compound  symmetry  system  experiment  functional  result
indium monoxide  #139  -  -  HSE06  a-axis length 3.913 Å; lattice constant c 9.488 Å; density 5.981 g/cc; avg. NN distance rNN 2.190 Å; mean In–neighbor distance (4 nearest neighbors) 2.190 Å
ordered In0.4Al0.6P0.4As0.6  #160  -  -  r2SCAN  a-axis length 4.074 Å; lattice constant c 50.05 Å; density 4.137 g/cc; avg. NN distance rNN 2.461 Å
ordered Hg0.75Zn0.25S0.5Te0.5  #25  biaxially strained by -1.2% in the (001) plane  -  r2SCAN  a-axis length 4.255 Å; unit-cell edge length b 4.316 Å; lattice constant c 12.42 Å; density 7.179 g/cc; avg. NN distance rNN 2.603 Å; shortest S–neighbor distance in the first coordination shell 2.420 Å
Al3CuLa  #42  -  -  PBEsol  a-axis length 6.038 Å; unit-cell edge length b 6.015 Å; lattice constant c 10.57 Å; density 4.905 g/cc; avg. NN distance rNN 2.573 Å; mean La–neighbor distance (16 nearest neighbors) 3.322 Å
MoPt2-type Pt2V  -  -  a = 2.724, b = 8.302 Å (X-ray powder diffraction, on the paper's own axes)  r2SCAN  a-axis length 2.720 Å; unit-cell edge length b 3.795 Å; lattice constant c 8.370 Å; density 16.95 g/cc; avg. NN distance rNN 2.688 Å; shortest V–neighbor distance in the first coordination shell 2.693 Å
In2GaPAs2  I-4m2  -  -  r2SCAN  a-axis length 4.162 Å; lattice constant c 17.74 Å; density 5.189 g/cc; avg. NN distance rNN 2.520 Å
Sn2CdPbSb4  #82  -  -  r2SCAN  a-axis length 6.817 Å; lattice constant c 13.08 Å; density 5.703 g/cc; avg. NN distance rNN 2.879 Å; shortest Cd–neighbor distance in the first coordination shell 2.874 Å; longest Cd–X distance (X = first-shell neighbor) 2.874 Å
4H-tin disulfide  #186  biaxially strained by +4.5% in the (0001) plane  unstrained SnS2 (berndtite-4H, P63mc): a = 3.65, c = 11.8 Å; unstrained SnS2 (α): density = 4.5 g/cm³  r2SCAN+D3(BJ)  a-axis length 3.823 Å; lattice constant c 11.46 Å; density 4.184 g/cc; avg. NN distance rNN 2.615 Å; shortest S–neighbor distance in the first coordination shell 2.614 Å; longest S–X distance (X = first-shell neighbor) 2.616 Å
W3Mo  Pm-3n  -  -  r2SCAN  a-axis length 5.047 Å; density 16.73 g/cc; avg. NN distance rNN 2.598 Å
monoclinic TaBiBa2O6  -  under uniaxial strain of -2% in the [001] direction  -  r2SCAN  a-axis length 10.42 Å; unit-cell edge length b 6.103 Å; lattice constant c 5.987 Å; density 8.057 g/cc; avg. NN distance rNN 2.161 Å; shortest O–neighbor distance in the first coordination shell 1.989 Å
Rh2RuCuZr8  #139  -  -  r2SCAN  a-axis length 4.651 Å; lattice constant c 21.34 Å; density 7.916 g/cc; avg. NN distance rNN 2.843 Å
ordered Na0.5Li0.5InSe2  #82  -  -  r2SCAN  a-axis length 6.317 Å; lattice constant c 11.47 Å; density 4.177 g/cc; avg. NN distance rNN 2.625 Å